Computed values

Pb4Se2STe (space group Cm), -1% uniaxial strain along [001]; r2SCAN (remark: without LO-TO splitting); maximum zone-center phonon frequency (no LO-TO splitting): 171 cm⁻¹
HfGa2 (space group Cmcm); PET-OMAD-S (machine-learned potential) (remark: without LO-TO splitting); maximum zone-center phonon frequency (no LO-TO splitting): 221 cm⁻¹
Ti3RuCN (space group Imm2); PBEsol (remark: without LO-TO splitting); maximum zone-center phonon frequency (no LO-TO splitting): 746 cm⁻¹
intermetallic Nb2CrMn (space group Fm-3m), uniaxial [001] strain of +2%, laterally clamped; PET-OMat-S (machine-learned potential) (remark: without LO-TO splitting); maximum zone-center phonon frequency (no LO-TO splitting): 245 cm⁻¹
intermetallic Hf4RhZn (space group P4/mmm), +3% biaxial (001) strain at constant perpendicular cell length; r2SCAN (remark: without LO-TO splitting); maximum zone-center phonon frequency (no LO-TO splitting): 165 cm⁻¹
ScZn5 (space group F-43m), on the lattice of ScCu5; PET-OMat-S (machine-learned potential) (remark: without LO-TO splitting); maximum zone-center phonon frequency (no LO-TO splitting): 383 cm⁻¹
intermetallic Rh2ZnAl (space group P4/mmm); HSE12s (remark: without LO-TO splitting); maximum zone-center phonon frequency (no LO-TO splitting): 352 cm⁻¹
CuAl3P2S2 (space group P-4m2); PET-OMat-S (machine-learned potential) (remark: without LO-TO splitting); maximum zone-center phonon frequency (no LO-TO splitting): 468 cm⁻¹
calcium yttrium silver telluride (CaYAgTe3) (space group Cmcm); PBEsol (remark: without LO-TO splitting); maximum zone-center phonon frequency (no LO-TO splitting): 178 cm⁻¹
thallium niobium oxide (Tl3NbO4) (space group Imm2); PBEsol (remark: without LO-TO splitting); maximum zone-center phonon frequency (no LO-TO splitting): 814 cm⁻¹
intermetallic FePt2Ni (space group P4/mmm), uniaxially strained by -2.25% along [001]; HSE06 (remark: doubtful: the result may have an error that comes from the set-up or the analysis; without LO-TO splitting); maximum zone-center phonon frequency (no LO-TO splitting): 240 cm⁻¹
Ba2SrCa7Zn2 (space group I4mm); r2SCAN (remark: without LO-TO splitting); maximum zone-center phonon frequency (no LO-TO splitting): 170 cm⁻¹
bismuth indium lanthanum telluride (BiIn2LaTe6) (space group Cm); rVV10 (remark: without LO-TO splitting); maximum zone-center phonon frequency (no LO-TO splitting): 149 cm⁻¹
sodium lithium barium phosphide (Na2Li2BaP2) (space group R-3m); PBEsol (remark: without LO-TO splitting); maximum zone-center phonon frequency (no LO-TO splitting): 356 cm⁻¹
BaSi2 (barium silicide) (space group P4332), uniaxially strained by +1% along [001]; r2SCAN (remark: without LO-TO splitting); maximum zone-center phonon frequency (no LO-TO splitting): 349 cm⁻¹; vs expt.: BaSi2 (orthorhombic, Pnma): highest zone-centre phonon 486 cm⁻¹ (film, Raman microscopy)
intermetallic Cd3Pt4Zn (space group I4/mmm); HSE06 (remark: without LO-TO splitting); maximum zone-center phonon frequency (no LO-TO splitting): 187 cm⁻¹
mercury cadmium selenide (HgCdSe2) (space group Cm); PET-OMat-S+D3(BJ) (machine-learned potential) (remark: without LO-TO splitting); maximum zone-center phonon frequency (no LO-TO splitting): 185 cm⁻¹
Ga2AlAsSb2 (space group I-4m2), -2% uniaxial strain along [110]; PBEsol (remark: without LO-TO splitting); maximum zone-center phonon frequency (no LO-TO splitting): 279 cm⁻¹
MgBe5S2Te4 (space group P3m1), uniaxially strained by -1.5% along [0001]; r2SCAN (remark: without LO-TO splitting); maximum zone-center phonon frequency (no LO-TO splitting): 625 cm⁻¹
intermetallic MoPt2Ni2 (space group C2/m); PBEsol (remark: without LO-TO splitting); maximum zone-center phonon frequency (no LO-TO splitting): 224 cm⁻¹
In5NP3As (space group Imm2), uniaxially strained by -1% along [100]; SevenNet-l3i5 (machine-learned potential) (remark: without LO-TO splitting); maximum zone-center phonon frequency (no LO-TO splitting): 391 cm⁻¹
indium gallium phosphide (In2GaP3) (space group P3m1), -0.75% (0001) biaxial strain; r2SCAN (remark: without LO-TO splitting); maximum zone-center phonon frequency (no LO-TO splitting): 366 cm⁻¹
intermetallic RhPt2Sn (space group P4/mmm); HSE06 (remark: without LO-TO splitting); maximum zone-center phonon frequency (no LO-TO splitting): 210 cm⁻¹
Pb6CdSTe6 (space group R3m), -0.75% (0001) biaxial strain; HSE06 (remark: without LO-TO splitting); maximum zone-center phonon frequency (no LO-TO splitting): 193 cm⁻¹
TiWN (space group P31m); MACE-MPA-0 (machine-learned potential) (remark: without LO-TO splitting); maximum zone-center phonon frequency (no LO-TO splitting): 452 cm⁻¹
intermetallic MgTaIr2 (space group I4/mmm); PBEsol (remark: without LO-TO splitting); maximum zone-center phonon frequency (no LO-TO splitting): 342 cm⁻¹
NiCuAs (space group F-43m); PBEsol (remark: without LO-TO splitting); maximum zone-center phonon frequency (no LO-TO splitting): 266 cm⁻¹
intermetallic Ta3ZrW2 (space group P4/mmm), uniaxially strained by +1% along [001]; PET-OMAD-S (machine-learned potential) (remark: without LO-TO splitting); maximum zone-center phonon frequency (no LO-TO splitting): 180 cm⁻¹
barium tantalum tin oxide (Ba2TaSnO6) (space group P4/mmm), uniaxially strained by +1.5% along [110]; r2SCAN (remark: without LO-TO splitting); maximum zone-center phonon frequency (no LO-TO splitting): 643 cm⁻¹
LuGe2NbO8 (space group I-4); CAM-B3LYP (remark: without LO-TO splitting); maximum zone-center phonon frequency (no LO-TO splitting): 826 cm⁻¹
LuAlO3 (lutetium orthoaluminate) (space group Pmc21); r2SCAN (remark: without LO-TO splitting); maximum zone-center phonon frequency (no LO-TO splitting): 838 cm⁻¹
chromium manganese cobalt silicide (CrMnCoSi) (space group F-43m); SevenNet-0 (machine-learned potential) (remark: without LO-TO splitting); maximum zone-center phonon frequency (no LO-TO splitting): 300 cm⁻¹